Computed values

tetragonal vanadium pentoxide (V2O5) (space group I4/mmm); GGA-PBEsol; energy of formation: -2.16 eV/atom; vs observed: V2O5 (Pmmn): formation enthalpy -1550 kJ/mol (298 K, Kubaschewski thermochemical tables)